B2C2Ca (I4/mcm, #140)
functional: hybrid DFT (HSE06)
calculated band gap: 1.0 eV

Ag7Sn (Fm-3m, #225), (111) biaxial strain, ε∥ = +1.5%, ε⊥ = 0
functional: r2SCAN+SOC
calculated band gap: 0.0 eV

CuS4Sb (C2/c, #15)
functional: r2SCAN+D3(BJ)
calculated band gap: 0.9 eV

Ag3C6CoN6 (P-31m, #162)
functional: hybrid DFT (HSE06)
calculated band gap: 4.9 eV

F6MoSr (P312, #149), (11-20) in-plane biaxial strain of +1.6%
functional: N12-SX
calculated band gap: 2.3 eV

CuMg2Pt (Fm-3m, #225)
functional: hybrid DFT (HSE06)
calculated band gap: 0.0 eV

Ag4Al2GdY5 (I4/mmm, #139)
functional: hybrid DFT (HSE06)
calculated band gap: 0.0 eV

PdSiZr (P-6m2, #187)
functional: hybrid DFT (HSE06)
calculated band gap: 0.0 eV

Mg2Cd4S3Se3 (P3m1), at 1.5 GPa
functional: B3PW91
calculated band gap: 2.5 eV

RaBe2AsP (Cmcm)
functional: hybrid DFT (HSE06)
calculated band gap: 0.9 eV

Sr3BAsO3 (P63/mmc), on the lattice of Ca3BAsO3
functional: TPSS
calculated band gap: 2.2 eV

AsB4PSb2 (Pmm2, #25), external pressure of 4 GPa
functional: hybrid DFT (HSE06)
calculated band gap: 0.8 eV

Ba2CaCdSr (P4/mmm, #123)
functional: HISS+SOC
calculated band gap: 0.0 eV

La2Cu2GeSn (P-6m2)
functional: hybrid DFT (HSE06)
calculated band gap: 0.0 eV

HfS6Sn2 (R-3, #148)
functional: rVV10
calculated band gap: 0.3 eV

Hg4ZnS4Te (Imm2), on the lattice of Cd4ZnS4Te
functional: hybrid DFT (HSE06)
calculated band gap: 0.2 eV

O4SnZr (Cmmm, #65)
functional: GW (G0W0 from PBE)
calculated band gap: 3.8 eV

CdO6SnTe (P312, #149)
functional: r2SCAN0
calculated band gap: 4.6 eV

2H-MoTe2 (P63/mmc), +3.6% shear strain between [11-20] and [0001]
functional: HISS+SOC
calculated band gap: 1.1 eV
expt.: unstrained MoTe2 (P63/mmc): band gap = 1.0 eV (indirect, bulk)

BIn3N4 (P-43m, #215)
functional: DFT (r2SCAN)
remark: doubtful: the gap is so narrow that the bands may be crossed or inverted
calculated band gap: 0.0 eV

AgCo2Ga2 (P-3m1, #164)
functional: DFT (r2SCAN)
calculated band gap: 0.0 eV

NaLiCs2S2 (C2/m)
functional: B1WC
calculated band gap: 2.9 eV

Co4NiSc5 (P4/mmm, #123), uniaxial ε_[100] = +2.4%, ε⊥ = 0
functional: DFT (LDA)
calculated band gap: 0.0 eV

Hf2NbRh6Zn3 (Immm), -2.25% uniaxial strain along [010], other dimensions held
functional: r2SCAN+SOC
calculated band gap: 0.0 eV

AuTa5 (C2/m, #12)
functional: hybrid DFT (HSE06)
calculated band gap: 0.0 eV

hexagonal GaTe (P63/mmc), +1.2% uniaxial strain along [1-100]
functional: DFT (r2SCAN)
calculated band gap: 0.5 eV
expt.: GaTe (P63/mmc): smallest direct gap = 1.45 eV (film, optical transmission)

KBa2BiO5 (Immm), -3% biaxial strain in the (010) plane
functional: WC
calculated band gap: 1.8 eV

Li4CaN2 (I41/amd), on the lattice of Li4SrN2
functional: hybrid DFT (HSE06)
calculated band gap: 2.0 eV

Li2SrTe2 (I4/mmm, #139)
functional: hybrid DFT (HSE06)
calculated band gap: 2.4 eV

Pd7Ti (Fm-3m, #225)
functional: DFT (r2SCAN)
calculated band gap: 0.0 eV

MgSSe4Zn4 (I-4m2, #119), uniaxial ε_[001] = +2%, ε⊥ = 0
functional: DFT (LDA)
calculated band gap: 1.6 eV

C3NbSi2 (I-4m2, #119)
functional: MS-B86bl
calculated band gap: 0.0 eV